Calculations on SnGeSeTe (R3m) (at 0.5 GPa) with DD-r²SCANH yield a calculated E_gap of 0.62 eV.
With HSE, we obtain for HfSi5C4Ge2 (P3m1) a calculated E_gap of 0.00 eV.
With GLLB-SC, we obtain for Mg5ZnO6 (P-3m1) (at 10 GPa) a calculated E_gap of 6.57 eV.
With HSE, we obtain for CaSn2Se3 (Immm) (+1.5% shear strain between [001] and [010]) (remark: doubtful: the cell may not be fully relaxed) a calculated E_gap of 0.82 eV.
Calculations on Ba2SbNbO6 (C2/m) with DD-RSH-CAM yield a calculated E_gap of 2.62 eV.
Calculations on SrInO6I (P312) with GAM yield a calculated E_gap of 2.12 eV.
With HSE, we obtain for ordered ZnS0.2Se0.6Te0.2 (R3m) a calculated E_gap of 0.00 eV.
Calculations on Ti3Mo3Sb2 (R32) with HSE yield a calculated E_gap of 0.00 eV.
Calculations on ordered LiBa0.5Ca0.5Sb0.75As0.25 (Cm) with HSE yield a calculated E_gap of 0.95 eV.
With HSE, we obtain for Ta5W (P-3m1) (at 16 GPa) a calculated E_gap of 0.00 eV.
With HSE12s, we obtain for ZrAuIn (P6_3mc) a calculated E_gap of 0.00 eV.
Calculations on NaBiSSe (R3m) with MS2 yield a calculated E_gap of 1.54 eV.
Calculations on stannite-type Cu2HgSnSe4 (+1.5% uniaxial strain along [110], other dimensions held) with HISS yield a calculated E_gap of 0.78 eV. As measured, unstrained Cu2HgSnSe4 (stannite, I-42m) has a band gap of 0.17 eV (300 K, direct).
Calculations on 4H-zinc(II) sulfide with GW (G0W0 from HSE06) yield a calculated E_gap of 3.94 eV. Measurements on ZnS (P63mc) find a band gap of 3.85 eV (4H).
Calculations on GaB4As3PSb (P1) (-2.4% uniaxial strain along [100]) with B1WC yield a calculated E_gap of 1.47 eV.
With HISS+SOC, we obtain for Nb5TaSn2 (P-4m2) a calculated E_gap of 0.00 eV.
With HSE, we obtain for NaBaYWO6 (F-43m) a calculated E_gap of 3.94 eV.
With HSEsol, we obtain for ordered In0.25Al0.75Sb0.25As0.75 (Pm) a calculated E_gap of 1.28 eV.
Calculations on calcium difluoride (Fm-3m) with LDA yield a calculated E_gap of 7.33 eV. Measurements on CaF2 (Fm-3m) find an optical gap of 11.2 eV (VUV reflectance).
With B3LYP, we obtain for Mg4BiSbN6 (Cm) a calculated E_gap of 2.44 eV.
Calculations on AuIn4AlTe8 (P-42m) (on the lattice of AgIn4AlTe8) with HISS yield a calculated E_gap of 1.27 eV.
Calculations on LaScZn2 (Fm-3m) with HSE yield a calculated E_gap of 0.00 eV.
With r²SCAN, we obtain for Ca2Zn2Al (Immm) a calculated E_gap of 0.00 eV.
Calculations on GaAl2N3 (P6_3mc) (at 8 GPa) with HSE yield a calculated E_gap of 4.88 eV. Experimentally, GaAl2N3 (alloy, P63mc) has a band gap of 4.87 eV (film, optical transmittance and reflectance).